Simulation summary

formula & space group & case & functional & remark & result & expt. \\
\hline
WTa & - & thin (100)-oriented layer, t ≈ 11 Å, outermost W atoms replaced with Al & PBEsol & - & work function Φ 3.61 eV & - \\
M'-YTaO4 & P2/c & - & PBE & - & enthalpy of formation -3.35 eV atom⁻¹ & formation enthalpy = -2067 kJ/mol (M' monoclinic, powder, 298 K, oxide melt solution calorimetry with literature oxide enthalpies) \\
Zn2SnGeO6 & R3 & - & PBEsol & - & aggregate shear-wave velocity VS 2.709 km s⁻¹; Debye temperature ΘD from the average sound velocity 409.6 K & - \\
hexagonal close-packed Re & - & Re(i)^0, 36-atom supercell & SCAN & doubtful: the cell's symmetry or starting geometry may have kept it from a lower structure & average DOS within approximately ±0.4 eV of the Fermi level 0.696 states/eV per atom & - \\
Ag2Ni5 & C2/m & - & PBE & - & enthalpy of formation 0.19 eV atom⁻¹ & - \\
cubic Laves phase PbAu2 & - & Va(Pb)^0, supercell of 24 atoms, under lead-rich conditions & PET-OMat-S+D3(BJ) (machine-learned potential) & - & formation enthalpy 1.10 eV & - \\
(100) InSc3N4 surface & I4/mmm & t_film = 4.5 Å & HSE03 & - & valence band maximum below the vacuum level 4.31 eV & - \\
SnZn2SiO6 & R3 & - & SevenNet-l3i5+D3(BJ) (machine-learned potential) & - & arithmetic mean of the Voigt and Reuss shear moduli 43.85 GPa; E_Hill 120.3 GPa; highest zone-center phonon frequency of the computed cell 687.0 cm⁻¹; Poisson's ratio (Voigt–Reuss–Hill average) 0.372; longitudinal wave speed cL in a polycrystal 5.993 km s⁻¹; aggregate shear-wave velocity VS 2.705 km s⁻¹ & - \\